DFT results

Experiment gives MgTe (P63mc) a volume of 33.00 Å³/atom (diffraction). Within PBEsol, wurtzite MgTe (space group P63mc) is found to have an average volume per atom of 33.4 Å^3/atom.
Within r²SCAN, N2TaW (space group P-6m2, No. 187) (-1.2% (0001) biaxial strain) (remark: without LO-TO splitting) is found to have an ω_max(Γ) of 554 cm⁻¹.
Within optB86b-vdW, Mg3Y2CuAu (space group Amm2) is found to have a density of states N(E) averaged over approximately E_F ± 0.2 eV of 0.644 states/eV per atom.
InNb2Ti (space group P42/mmc, No. 131) was studied in r²SCAN, where its crystal density equals 7.838 g/cm³, its average distance from each atom to its closest neighbor equals 2.691 Å, its a-axis lattice constant equals 5.243 Å, its cell parameter along the c axis equals 5.372 Å and its ⟨d⟩ from the In site to its 12 NNs equals 2.955 Å.
Within HSE06, RbRhS2 (space group R-3m, No. 166) is found to have a theoretical minimum direct band gap of 2.338 eV.
C6H13ClN2 (space group Cmc21, No. 36) (at 3 GPa) was studied in rVV10, where its lowest q = 0 optical phonon frequency ν_opt (minus sign if imaginary) equals 81.07 cm⁻¹.
As2Cu3La (space group P-3m1, No. 164) was studied in PBEsol (remark: doubtful: the cell is unstable against strain in DFT), where its elastic constant C11 equals 199.6 GPa, its elastic constant C12 equals 76.36 GPa, its elastic constant C13 equals 63.72 GPa, its elastic constant C33 equals 170.8 GPa and its elastic constant C44 equals 7.12 GPa.
Experimentally, ZnIn2Se4 (alloy, I-42m) has a smallest direct gap of 1.82 eV. Within B3LYP, zinc indium selenide (space group P-42m, No. 111) is found to have a theoretical minimum direct band gap of 1.922 eV.
Ag3Se4V (space group Ima2, No. 46) was studied in PBEsol, where its net spin moment equals 0.04 μB per atom.
Within optB88-vdW, GeO8Si2Zr (space group P3, No. 143) is found to have an average electron effective mass of 0.95 m₀.
Ag3Co2Ru (space group P3m1, No. 156) was studied in PET-OMat-S (machine-learned potential), where its bulk modulus K equals 136 GPa.
Within v2-sregTM, Al3Ga3Ir2Rh4 (space group Pmmm, No. 47) (+0.8% strain applied along the [100] axis) (remark: doubtful: the average over energy may be far from the value at the Fermi level itself, and can even change the other way) is found to have a density of states N(E) averaged over approximately E_F ± 0.4 eV of 0.360 states/eV per atom.
Within r²SCAN, MgTiAg4 (space group Cmmm) is found to have an a-axis lattice constant of 4.806 Å, a unit cell dimension b of 8.849 Å, a cell parameter along the c axis of 4.827 Å, a crystal density of 8.147 g/cm³, an average distance from each atom to its closest neighbor of 2.808 Å and a minimum first-shell distance around Ag of 2.803 Å.
Ca5S4Se (space group C2/m, No. 12) (under +2.25% shear between [001] and [010]) was studied in PBEsol, where its direction-averaged hole mass m_h (harmonic mean) equals 0.487 m₀, its energy relative to the unstrained structure equals 1.748 meV/atom and its shear stress τ equals 1.082 GPa.
In the lab, unstrained Mn2N (orthorhombic, Pbcn) shows an ordered moment of 1.6 μB (for Mn, 120 K). Mn2N (space group Pnnm) (-1% biaxial strain in the (001) plane) was studied in PBEsol, where its density of states N(E) averaged over approximately E_F ± 0.2 eV equals 0.813 states/eV per atom, its spin polarization near the Fermi level equals 6.26 %, its highest spin moment of any atom equals 1.572 μB, its energy relative to the unstrained structure equals 2.383 meV/atom and its half-trace of the in-plane stress tensor (compression negative) equals -3.931 GPa.
Experiment gives unstrained SiC (cubic, F-43m) a smallest direct gap of 6.0 eV (300 K). Within HSE06, 15R-SiC (space group R3m) (+0.8% uniaxial strain along [1-100]) is found to have a theoretical minimum direct band gap of 4.270 eV.
calcium thioaluminate (space group I4/m, No. 87) was studied in HSE06 (remark: doubtful: it includes the strain energy of another functional's geometry), where its ΔE_f equals -1.50 eV per atom.
Ge2HfTa2 (space group P4/mbm, No. 127) was studied in PBEsol, where its theoretical bandgap equals 0.00 eV.
Al5PAs4 (space group R-3m) (+3.6% uniaxial strain along [0001], other dimensions held) was studied in vdW-DF-cx, where its density of states N(E) averaged over approximately E_F ± 0.2 eV equals 0.353 states/eV per atom.
Within HSEsol, AlBeIrZr (space group F-43m, No. 216) is found to have a theoretical bandgap of 0.88 eV.
Within PBEsol, rosiaite (lead metaantimonate) (-0.75% strain applied along the [1-100] axis) is found to have an average strain perpendicular to the loading direction of 0.288 %.
Within PET-OMat-S (machine-learned potential), NiAs-type ZrTe (space group P63/mmc) is found to have a ΔE_f of -0.83 eV per atom.
Co7Ir2Ni (space group P3m1, No. 156) (at 5 GPa) was studied in PET-OMat-S (machine-learned potential), where its average volume per atom equals 11.5 Å^3/atom.
Within MS-PBEl, Ag2Al4CoTa (space group P4/mmm, No. 123) (remark: doubtful: it includes the strain energy of another functional's geometry) is found to have a ΔE_f of -0.17 eV per atom.
Experimentally, unstrained C (lonsdaleite, P63/mmc) has a density of 3.51 g/cm³. Within r2SCAN+rVV10, carbon (space group R-3m, No. 166) (-1% strain applied along the [0001] axis) is found to have an a-axis lattice constant of 2.455 Å, a cell parameter along the c axis of 20.29 Å, a crystal density of 2.260 g/cm³, an average distance from each atom to its closest neighbor of 1.417 Å, a minimum first-shell distance around C of 1.417 Å and a distance from carbon to the furthest atom in its first coordination sphere of 1.417 Å.
BaCaHN (space group P63mc, No. 186) was studied in r²SCAN, where its median photon energy hν for optical transitions equals 4.847 eV.
AlInPSb (space group P-4m2, No. 115) (at the lattice parameters of InGaPSb) was studied in HSE06, where its theoretical bandgap equals 0.96 eV.
Within AM05, YFe2GeP (space group I4mm) (+2.4% uniaxial strain along [110], other dimensions held) is found to have a theoretical bandgap of 0.00 eV.
In the lab, Zr (phase not stated) shows a band gap of 0 eV (a metal, no gap). Within MS1, Zr (space group Fm-3m) is found to have a theoretical bandgap of 0.00 eV.
Within PBEsol, FeGa5Ta (space group P4/mmm, No. 123) (-1.5% (001) biaxial strain) is found to have a reflectance at 589 nm of 51.53 %, an index of refraction n for 589 nm light of 3.250, an imaginary part of the refractive index at 589 nm of 2.959, an index of refraction n for 193 nm light of 1.371 and an imaginary part of the refractive index at 193 nm of 3.110.
Within PBEsol, Pb5Se7SnZn (space group R3m, No. 160) (+2% strain along [0001], no Poisson relaxation) is found to have an energy relative to the unstrained structure of 2.359 meV/atom and a σ (uniaxial, tension positive) of 1.388 GPa.
Within PBEsol, Al6CoCu3 (space group P3m1, No. 156) is found to have an average volume per atom of 14.1 Å^3/atom.